{"compound": "ordered Cs0.5Li0.5ClF4", "space_group": "C2/m", "method": "DFT-r2SCAN", "atomic volume [Å³/atom]": 16}
{"compound": "SnAgMgSc", "space_group": "Pmmm", "method": "DFT-r2SCAN", "mean Bader basin volume V_Bader of Sc [Å^3]": 12.6, "mean Bader basin volume V_Bader of Mg [Å^3]": 7.1, "mean Bader basin volume V_Bader of Ag [Å^3]": 29.0, "mean Bader basin volume V_Bader of Sn [Å^3]": 33.8}
{"compound": "Pd3La3Ge8", "space_group": "C2/m", "method": "DFT-r2SCAN", "bare conduction-electron plasma energy E_p [eV]": 3.16, "lowest principal unscreened plasma frequency [eV]": 2.52, "energy of the lowest plasmon mode [eV]": 14.49, "plasmonic quality factor −ε_1/ε_2 at 633 nm": 0.03, "solar absorptance α_s (opaque) [%]": 42, "fraction of daylight transmitted by a 10-nm-thick film [%]": 22}
{"compound": "Pu3KCs4O12", "space_group": "Immm", "method": "DFT-r2SCAN", "atomic volume [Å³/atom]": 18}
{"compound": "GaPd4Sc2Y", "space_group": "R-3m", "method": "DFT-r2SCAN", "Y 4d partial density of states at the Fermi level per eV per Y atom": 0.71, "Sc 3d partial density of states at the Fermi level per eV per Sc atom": 0.82, "Pd 4d partial density of states at the Fermi level per eV per Pd atom": 0.16, "Ga 4s partial density of states at the Fermi level per eV per Ga atom": 0.10, "Ga 4p partial density of states at the Fermi level per eV per Ga atom": 0.41}
{"compound": "Ga2Se3", "space_group": "P21/c", "method": "r2SCAN+rVV10", "atomic volume [Å³/atom]": 26, "measured": "Ga2Se3 (Cc): volume 24.56 Å³/atom (diffraction)"}
{"compound": "Zn3Mg2Ca4", "space_group": "C2/m", "method": "DFT-r2SCAN", "plasma frequency [eV]": 4.04, "√⟨v_F²⟩ [×10⁵ m/s]": 5.00, "electrical resistivity times electron MFP [×10⁻¹⁶ Ω m²]": 17.4, "minimum plasma frequency [eV]": 3.51, "maximum plasma frequency [eV]": 4.47, "figure of merit ρλ along the optimal transport axis [×10⁻¹⁶ Ω m²]": 14.8}
{"compound": "Au2Ca2Sr", "space_group": "Cmc21", "method": "DFT-r2SCAN", "distance between the nearest calcium and gold atoms [angstrom]": 2.95, "distance between the nearest strontium and gold atoms [angstrom]": 3.22}
{"compound": "Ca3Ir", "space_group": "Cmcm", "method": "r2SCAN+rVV10", "Ir 5d orbital occupancy per atom": 8.9, "occupied Ir 5d band center relative to the Fermi level [eV]": -1.90}
{"compound": "MgPb2Cs3Br9", "space_group": "P-3m1", "method": "r2SCAN+rVV10", "distance between the nearest magnesium and bromine atoms [angstrom]": 2.65, "distance between the nearest lead and bromine atoms [angstrom]": 2.93, "distance between the nearest cesium and bromine atoms [angstrom]": 4.01}
{"compound": "C16H18O3", "space_group": "P21", "method": "r2SCAN+rVV10", "calculated bandgap [eV]": 2.7}
{"compound": "EuGeRuO6", "space_group": "P312", "method": "DFT-r2SCAN", "atomic volume [Å³/atom]": 12}
{"compound": "SnAg9Mg2", "space_group": "P4/mmm", "method": "DFT-r2SCAN", "CIE L*": 89, "color coordinate a*": 3, "b* coordinate in CIELAB colour space": 11, "chroma (C*_ab)": 11}
{"compound": "Zn9Ir4Zr11", "space_group": "Cmmm", "method": "DFT-r2SCAN", "heat of formation [eV atom⁻¹]": -0.5}
{"compound": "W3FrCl9", "space_group": "P-3", "method": "r2SCAN+U+rVV10", "heat of formation [eV atom⁻¹]": -1.1}
{"compound": "Sn2K", "space_group": "P63/mmc", "method": "DFT-r2SCAN", "real part of the dielectric constant at a wavelength of 633 nm": -11, "absorptive part ε_2 of the complex permittivity for 633 nm light": 13}